DFT results

[DFT-LDA] rhombohedral In7NP6 (R3m) (remark: doubtful: it includes the strain energy of another functional's geometry): energy of formation = -0.1 eV per atom
[GGA-PBEsol] Pb2MnTeO6 (Fm-3m) (remark: not the ground state): energy of formation = -1.2 eV per atom
[AM05] orthorhombic tungsten trisulphide (Pmma) (remark: doubtful: it includes the strain energy of another functional's geometry): energy of formation = 0.0 eV per atom
[SOGGA] rhombohedral vanadium rhodium carbide (V2RhC) (R3m) (remark: doubtful: it includes the strain energy of another functional's geometry): energy of formation = -0.5 eV per atom
[r²SCAN] tetragonal ScPt2Zn intermetallic (I4/mmm): energy of formation = -1.1 eV per atom
[HSE] trigonal Cd2Sn4Se5Te (P3m1) (remark: doubtful: it includes the strain energy of another functional's geometry): energy of formation = -0.4 eV per atom
[PET-OMat-S+D3(BJ) (machine-learned potential)] triclinic Li6Br2ICl3 (P1): energy of formation = -1.9 eV per atom
[r²SCAN] trigonal NbWSiC3 (P3m1): energy of formation = 0.2 eV per atom
[GGA-PBEsol] orthorhombic TaWRu3 intermetallic (Cmcm): energy of formation = 0.0 eV per atom
[PET-OMat-S (machine-learned potential)] tetragonal Co3GeAl2 (P4/mmm): energy of formation = -0.4 eV per atom
[MS0] hexagonal zirconium silicide (Zr3Si5) (P-62m): energy of formation = -0.4 eV per atom
[rSCAN] InAlGa2PSb3 (Cm) (remark: doubtful: it includes the strain energy of another functional's geometry): energy of formation = -0.3 eV per atom
[MACE-MPA-0 (machine-learned potential)] rhombohedral MoPd3 intermetallic (R-3m): energy of formation = -0.1 eV per atom
[WC] orthorhombic lead germanide (PbGe5) (Imm2): energy of formation = 0.1 eV per atom
[GGA-PBEsol] rhombohedral LiMn2IO6 (R3): energy of formation = -1.3 eV per atom
[r2SCAN+rVV10] tetragonal TiNi2Ga intermetallic (P4/mmm): energy of formation = -0.4 eV per atom [experiment: TiNi2Ga (Fm-3m): formation enthalpy = -170 kJ/mol (298 K, direct reaction calorimetry)]